Simulation summary

| compound | space group | system | functional | volume [Å3/atom] | experiment |
|---|---|---|---|---|---|
| CGeMn2Y | Cmcm | nonmagnetic calculation | DFT (PBEsol) | 14 | - |
| RbVCrO6 (rubidium vanadium chromium oxide) | Imma | P = 4 GPa | r2SCAN+rVV10 | 12 | - |
| AgSbSe2 | P3m1 | - | PET-OMAD-S (machine-learned potential) | 29 | - |
| intermetallic LiPtCd2 | Fm-3m | - | PET-OMAD-S (machine-learned potential) | 17 | - |
| LaYAl2O6 | I-42m | at 1.5 GPa | MACE-MPA-0 (machine-learned potential) | 11 | - |
| intermetallic MnCoNi6 | P4/mmm | - | MACE-MPA-0 (machine-learned potential) | 11 | - |
| ordered Ge0.2Si0.8C | R3m | (0001) plane strained biaxially by -1.5% | DFT (PBE) | 11 | - |
| CuLaOS | P4/nmm | - | DFT (PBEsol) | 16 | volume = 17.00 Å³/atom (diffraction) |
| C2SiTi2W | P63mc | - | PET-MAD-S 1.6 (machine-learned potential) | 12 | - |
| CGe2SnZr2 | P3m1 | - | vdW-DF-C09 | 21 | - |
| YSc2AlN4 | I-4m2 | +1.5% uniaxial strain along [100] | SevenNet-0+D3(BJ) (machine-learned potential) | 12 | - |
| CNTaZr | R3m | - | DFT (PBE) | 12 | - |
| GaSc3O6 (gallium scandium oxide) | R3 | - | MACE-MPA-0 (machine-learned potential) | 11 | - |
| zinc-blende GaN | - | uniaxial [111] strain of +2.25% | MACE-MPA-0+D3(BJ) (machine-learned potential) | 12 | unstrained GaN (P63mc): volume = 11.52 Å³/atom (diffraction) |
| B6P | R-3m | - | PBE+D3 | 9 | - |
| ordered Ga0.5Al0.5N | Pmc21 | - | DFT (PBEsol) | 11 | - |